{"compound": "orthorhombic RuSe2", "space_group": "Pnnm", "method": "PBE", "remark": "doubtful: it includes the strain energy of another functional's geometry", "formation energy [eV/atom]": -0.40, "lab value": "RuSe2 (Pa-3): formation enthalpy = -162.1 kJ/mol (298.15 K, static decomposition pressures)"}
{"compound": "AlB2-type MgB2", "space_group": "P6/mmm", "system": "under 20 GPa", "method": "PET-OMat-S (machine-learned potential)", "volume [Å³/atom]": 8.6, "lab value": "MgB2 (P6/mmm) at ambient pressure: volume = 9.68 Å³/atom (diffraction)"}
{"compound": "ReB2", "space_group": "R-3m", "method": "r2SCAN", "volume [Å³/atom]": 8.9, "lab value": "ReB2 (P63/mmc): volume = 9.08 Å³/atom (diffraction)"}
{"compound": "trigonal Zr2HfCN2", "space_group": "P3m1", "method": "PBEsol", "lattice constant a [Å]": 3.238, "lattice constant c [Å]": 7.912, "density [g/cm³]": 9.266, "mean distance to the nearest neighbour [Å]": 2.274}
{"compound": "B1 TaC", "system": "under uniaxial strain of +2.4% in the [001] direction", "method": "PBEsol", "remark": "doubtful", "resistivity from phonons at 300 K (along c) [μΩ cm]": 23.21, "lab value": "unstrained TaC (fcc, Fm-3m): resistivity = 30 μΩ cm (293 K)"}
{"compound": "Ta2AsP", "space_group": "P-6m2", "method": "r2SCAN", "lowest optical phonon at the zone centre (negative if imaginary) [cm⁻¹]": 153.1}
{"compound": "hexagonal SnAuMg", "space_group": "P6_3mc", "method": "PBEsol", "remark": "without LO-TO splitting", "highest zone-center phonon frequency [cm-1]": 217}
{"compound": "HfNbB2", "space_group": "R-3m", "system": "on the lattice of HfNbC2", "method": "PBEsol", "density of states within about 0.2 eV of the Fermi level [states/eV per atom]": 0.330, "mean Fermi velocity [10⁵ m/s]": 7.082, "Drude plasma energy (mean over directions) [eV]": 6.518, "Drude plasma energy (in the basal plane) [eV]": 6.548, "Drude plasma energy (along c) [eV]": 6.457, "resistivity times mean free path, ρλ (mean over directions) [10⁻¹⁶ Ω m²]": 8.994}
{"compound": "trigonal In3Ag2", "space_group": "P-3m1", "method": "MACE-MPA-0 (machine-learned potential)", "remark": "without LO-TO splitting", "highest zone-center phonon frequency [cm-1]": 129}
{"compound": "hexagonal CuCaSb", "space_group": "P6_3/mmc", "method": "LDA", "volume [Å³/atom]": 21.8, "lab value": "volume = 23.29 Å³/atom (diffraction)"}
{"compound": "α-cristobalite SiO2", "space_group": "P41212", "system": "at 1.5 GPa", "method": "LAK", "volume [Å³/atom]": 13.0, "lab value": "SiO2 (P41212) at ambient pressure: volume = 14.35 Å³/atom (diffraction)"}
{"compound": "cubic BAs", "system": "+2.4% biaxial strain in (111), no Poisson relaxation", "method": "PBE+D2", "calculated band gap [eV]": 1.13, "lab value": "unstrained BAs (zincblende, F-43m): band gap = 1.82 eV"}